DFT results

Crystal	Symmetry	System	Method	Remark	Result	experiment
zinc-blende GaP	F-43m	(110) surface, 7.7 Å film	MS2	-	IP 5.6 eV	ionisation energy 5.95 eV ((110) face)
paraelectric SbSI	Pnma	neutral S vacancy (V_S), 24-atom cell, chemical potentials of the pure elements	PET-OMat-S+D3(BJ) (machine-learned potential)	-	formation energy E_f 1.7 eV	-
(110) C11b MoSi₂ surface	-	4.6 Å thick layer	AM05	doubtful: it includes the strain energy of another functional's geometry	specific surface energy 2.4 J m⁻²	-
(112̄0) LaYO₃ surface	P3m1	5.7 Å thick layer	BLYP	-	IP 3.7 eV	-
BaAu₂O₄	I4₁/a	neutral Ba vacancy (V_Ba), 28-atom supercell	DFT-LDA	-	net spin magnetization integrated over the cell 1.956 μ_B; maximum local spin moment 0.116 μ_B	-
In5AlN6	P2/m	-	PET-OMat-S+D3(BJ) (machine-learned potential)	-	ΔE_f -0.1 eV/atom	-
(112̄0) NiZnInBi surface	P3m1	8.6 Å thick layer	DFT (PBEsol)	-	electronic density of states near the Fermi level (within about 0.2 eV) 0.603 states/eV per atom	-
alpha-CuInSe₂	-	-	DFT (PBE)	-	volume per atom 25 Å³/atom	volume 24.24 Å³/atom (diffraction)
Mo₂Te₃S	Cm	sheet, 1-layer-thick film	DFT-LDA	doubtful	IP 5.5 eV	-
tolbachite (CuCl₂)	C2/m	sheet, layer count 4	PBE0	-	maximum local spin moment 0.655 μ_B	-
Nb2Mo3	C2/m	(001) surface, 13.7 Å film	PET-OMat-S (machine-learned potential)	-	specific surface energy 2.7 J m⁻²	-
YGe₂SbTe₅	P3m1	neutral Te vacancy (V_Te) (next to 6 Ge), 36-atom supercell	DFT-LDA	-	calculated occupied-unoccupied gap 0.181 eV	-